Simulation summary

When WSeTe in P63mc, No. 186 (-2.25% (0001) biaxial strain, out-of-plane dimension fixed) is calculated with DFT (LDA), the energy relative to the unstrained cell is 15.90 meV/atom and the mean in-plane stress, positive in tension is -5.489 GPa.
When TiTaWCo9 in P3m1 is calculated with revTPSS, the density of states within about 0.4 eV of the Fermi level is 0.927 states/eV per atom.
We ran optB86b-vdW on NiSi2 in Fm-3m and found that its elastic constant C44 is 67.77 GPa, its Poisson's ratio (Hill average) is 0.355, its longitudinal speed of sound in a polycrystal is 6.612 km/s, its transverse speed of sound in a polycrystal is 3.138 km/s and its elastic Debye temperature is 443.2 K.
When FeAl3Co4 in P4/mmm, No. 123 (+3% (100) biaxial strain, out-of-plane dimension fixed) is calculated with rev-vdW-DF2, the calculated band gap is 0.00 eV.
When In4PAs2Sb in Amm2, No. 38 is calculated with DFT-PBEsol (remark: doubtful: it includes the strain energy of another functional's geometry), the energy of formation is -0.13 eV/atom.
We ran DFT-r2SCAN on delta-MoN in P63mc (-2% uniaxial strain along [1-100]) and found that its lattice constant a is 5.674 Å, its lattice constant c is 5.656 Å, its density is 9.139 g/cm³ and its mean transverse strain is 0.512 %. Experimentally, unstrained MoN (hexagonal delta, P63mc) has a = 5.742, c = 5.619 Å (powder XRD). Experimentally, unstrained MoN (hexagonal) has a density of 9.2 g/cm³ (298 K).
When Si4C3Ge in Pmm2, No. 25 (at a pressure of 4 GPa) is calculated with DFT (LDA), the density of states within about 0.2 eV of the Fermi level is 0.124 states/eV per atom.
We ran DFT (LDA) on Au3Li in I4/mmm, No. 139 (remark: doubtful: it includes the strain energy of another functional's geometry) and found that its energy of formation is -0.35 eV/atom.
When Bi2MnSr in P4/nmm, No. 129 is calculated with SCAN, the net moment is 0.00 μB/atom.
We ran mBJ on HfZrTi2O8 in C222 (-1.5% uniaxial strain along [010]) (remark: doubtful) and found that its hole mass (harmonic mean over directions) is 2.977 m_e.
When B2 NiSi in Pm-3m is calculated with WC, the density of states within about 0.2 eV of the Fermi level is 0.282 states/eV per atom and the mean Fermi velocity is 7.050 10⁵ m/s.
When Hf2NTe in Pmm2, No. 25 is calculated with MACE-MPA-0 (machine-learned potential) (remark: doubtful: it relaxed to a cell whose proportions differ from the given one's by over 8%), the lowest optical phonon at the zone centre (negative if imaginary) is 49.84 cm⁻¹.
When V3HfO8 in Pm, No. 6 is calculated with DFT-PBE, the mean distance from the V site to its 5 nearest neighbours is 1.880 Å.
We ran GFN1-xTB (tight binding) on MoWS2Se2 in Pm, No. 6 and found that its calculated smallest direct gap is 1.335 eV. Experiment gives MoWS2Se2 (alloy, P63/mmc) an optical gap of 1.74 eV (nanostructure, UV-Vis absorbance).
When vanadium nitride (VN) in P63/mmc, No. 194 (biaxially strained by -3% in the (0001) plane) is calculated with PET-OMat-S (machine-learned potential), the lowest optical phonon at the zone centre (negative if imaginary) is 249.4 cm⁻¹.
When CoCd3Se2S2 in Amm2, No. 38 (collinear AFM, moments changing sign from one (100) plane to the next) is calculated with DFT-PBE, the largest spin moment on one atom is 2.198 μB and the energy relative to the ferromagnetic start is -86.92 meV per Co atom.
When TaCu in R-3m is calculated with EAM (force field), the lowest optical phonon at the zone centre (negative if imaginary) is 73.13 cm⁻¹.
We ran AM05 on nickel (Ni) in I4/mmm, No. 139 (at a pressure of 2 GPa) and found that its volume is 10.3 Å³/atom. Measurements on Ni (Fm-3m) at ambient pressure find a volume of 10.94 Å³/atom (293 K, diffraction).
When Ni7Pd in Pmmm, No. 47 (biaxially strained by +1.5% in the (001) plane) is calculated with DFT (LDA), the net moment is 0.59 μB/atom.
When Au3Ag4In5 in P3m1 (+0.5% biaxial strain in the (0001) plane) is calculated with PBE+D3(BJ), the volume is 20.3 Å³/atom.
When AuLa in Cmcm, No. 63 (+1% (001) biaxial strain, out-of-plane dimension fixed) is calculated with DFT-PBEsol (remark: without LO-TO splitting), the top optical phonon is 118 cm-1.
When InGaNSb in P3m1, No. 156 (at a pressure of 0.5 GPa) is calculated with rVV10, the volume is 20.9 Å³/atom.
We ran DFT-PBE on BeSrO2 in Cmcm, No. 63 and found that its volume is 11.4 Å³/atom.
We ran DFT-r2SCAN on scandium monotelluride (ScTe) in P63mc, No. 186 (remark: doubtful: it includes the strain energy of another functional's geometry) and found that its energy relative to the NiAs type structure is 458.1 meV/atom.